| Formula | Space group | Case | Theory | Remark | Result | lab value |
|---|---|---|---|---|---|---|
| fluorite-type cobalt disilicide | - | (001) plane strained biaxially by -1.6% | DFT-PBE | - | near-Fermi-level density of states (DOS, window half-width ≈ 0.2 eV) 0.336 states/eV per atom; average Fermi velocity 7.487 10⁵ m/s | - |
| half-Heusler VFeSb | - | keeping the NbFeSb lattice | WC | - | B_0 59 GPa | - |
| BaAl2HfO6 | P4/mmm | - | MACE-MPA-0+D3(BJ) (machine-learned potential) | without LO-TO splitting | highest-frequency Γ mode without LO–TO splitting 859 cm-1 | - |
| rhombohedral Ag₅As | R32 | +1.6% (0001) biaxial strain, out-of-plane dimension fixed | PBE+D3 | doubtful: it includes the strain energy of another functional's geometry | energy difference ΔE with respect to the unstrained lattice 0.702 meV atom⁻¹ | - |
| monoclinic ordered GaAs₀.₈Sb₀.₂ | Cm | - | r2SCAN+D3(BJ) | - | reciprocal of the direction-averaged inverse hole effective mass 0.102 m_0 | - |
| monoclinic ordered In₀.₂₅Ga₀.₆₂₅Al₀.₁₂₅N | Cm | - | HSE06@PBE | - | theoretical lowest direct band-gap energy E_dir 2.346 eV | - |
| tetragonal potassium niobate | P4mm | uniaxial strain ∥ [110]: -2.25% | r2SCAN+D3(BJ)-ATM | doubtful | reciprocal of the direction-averaged inverse hole effective mass 1.478 m_0 | - |
| tetragonal zinc silicate | I4̄2d | (001) plane strained biaxially by -1% | DFT-PBE | - | energy difference ΔE with respect to the unstrained lattice 1.134 meV atom⁻¹; mean in-plane stress σ_∥ (positive = tensile) -1.361 GPa | - |
| wurtzite GaAs | P63mc | +3.6% uniaxial strain along [11-20] | DFT-PBE | - | energy difference ΔE with respect to the unstrained lattice 9.150 meV atom⁻¹; uniaxial stress (tension positive) 3.311 GPa | - |
| rhombohedral Si₂C₃ | R3m | - | DFT (LDA) | - | near-Fermi-level density of states (DOS, window half-width ≈ 0.2 eV) 0.095 states/eV per atom | - |
| In2SeS | Pmn21 | -0.8% biaxial strain in the (001) plane | DFT-PBE | - | atomic volume 27.3 Å3/atom | - |
| HfTiBN | R3m | +1% biaxial strain in the (0001) plane | PET-MAD-S 1.6 (machine-learned potential) | - | energy difference ΔE with respect to the unstrained lattice 3.244 meV atom⁻¹; mean in-plane stress σ_∥ (positive = tensile) 4.332 GPa | - |
| hexagonal Ta5Si3 | P63/mcm | -2% biaxial strain in the (0001) plane | DFT-PBE | - | atomic volume 15.7 Å3/atom | unstrained Ta5Si3 (I4/mcm): volume = 15.76 Å³/atom (diffraction) |
| HfGeTi2O8 | Pmm2 | -3% biaxial strain in the (001) plane, other dimensions held | r2SCAN+rVV10 | - | reciprocal of the direction-averaged inverse hole effective mass 2.113 m_0; energy difference ΔE with respect to the unstrained lattice 32.40 meV atom⁻¹; mean in-plane stress σ_∥ (positive = tensile) -16.93 GPa | - |
| CaPb2 | P63/mmc | - | DFT-PBEsol | - | atomic volume 30.8 Å3/atom | - |
| orthorhombic ordered AlP₀.₂₅As₀.₅Sb₀.₂₅ | Pmm2 | uniaxial strain ∥ [100]: +0.8% | PBE+D4 | - | energy difference ΔE with respect to the unstrained lattice 0.497 meV atom⁻¹; uniaxial stress (tension positive) 0.827 GPa | - |
| TiBr2 | - | sheet | DFT (r2SCAN) | - | lattice parameter along the a axis 3.429 Å; length of lattice vector b 6.198 Å; nearest-neighbor distance averaged over all atoms 2.599 Å; thickness between the outermost atoms 3.791 Å; minimum distance from Br to its nearest neighbors 2.576 Å; longest Br bond length in the first coordination shell 2.848 Å | - |
| Rb2PbSnIBr5 | Pmmm | - | DFT-PBEsol | - | reciprocal of the direction-averaged inverse hole effective mass 0.071 m_0 | - |
| orthorhombic ordered PbZr₀.₅Hf₀.₅O₃ | Amm2 | - | hybrid DFT (HSE06) | - | theoretical VBM–CBM gap 3.69 eV | - |
| LaYAl2O6 | I-42m | - | DFT (LDA) | doubtful: it includes the strain energy of another functional's geometry | formation energy per atom -3.64 eV atom⁻¹ | - |
| α-silicon nitride | - | - | PBEsol+D3 | - | theoretical lowest direct band-gap energy E_dir 4.545 eV | optical gap = 5.6 eV (powder, diffuse reflectance edge) |
| monoclinic Na₂AgAl₃O₆ | C2/c | - | AM05 | - | theoretical VBM–CBM gap 2.13 eV | - |
| trigonal platinum ditelluride | P3̄m1 | - | PBE+D3(BJ) | - | lowest zone-center optical phonon frequency (negative if imaginary) 103.3 cm-1 | - |
| hcp Re | P63/mmc | +3% biaxial strain in the (11-20) plane | EAM (force field) | without LO-TO splitting | highest-frequency Γ mode without LO–TO splitting 230 cm-1 | - |
| Ni2MnIn | Fm-3m | -0.8% biaxial strain in the (001) plane | PET-OMat-S (machine-learned potential) | - | atomic volume 13.8 Å3/atom | unstrained Ni2MnIn (Fm-3m): volume = 13.96 Å³/atom (diffraction) |
| trigonal Cd₂PI | P3m1 | - | rev-vdW-DF2 | - | formation energy per atom -0.30 eV atom⁻¹ | - |
| zinc-blende aluminum nitride | - | (110) plane strained biaxially by -0.8% | DFT-PBEsol | - | theoretical VBM–CBM gap 3.12 eV | unstrained AlN (zincblende, F-43m): band gap = 5.4 eV (298 K) |
| cubic zirconium nitride | - | - | DFT-PBEsol | - | atomic volume 11.7 Å3/atom | volume = 11.99 Å³/atom (diffraction) |
| tetragonal Mo₆PtNi | P4/mmm | keeping the Fe₆PtNi lattice | DFT-PBEsol | - | near-Fermi-level density of states (DOS, window half-width ≈ 0.2 eV) 0.966 states/eV per atom | - |
| rhombohedral ordered Na₀.₅Li₀.₅NbO₃ | R3 | (0001) plane strained biaxially by -1.6% | DFT-PBE | - | strain perpendicular to the (0001) plane 0.895 % | - |
| spinel CuCr₂Se₄ | - | - | DFT-PBE | - | near-Fermi-level density of states (DOS, window half-width ≈ 0.4 eV) 0.362 states/eV per atom; spin polarization near the Fermi level 63.82 %; largest atomic spin magnetic moment 2.840 μ_B | ordered moment = 2.81 μB (for Cr, neutron diffraction) |
| triclinic Ag₃MnI₆O₁₈ | P1̄ | - | PBE+U | - | largest atomic spin magnetic moment 3.940 μ_B | - |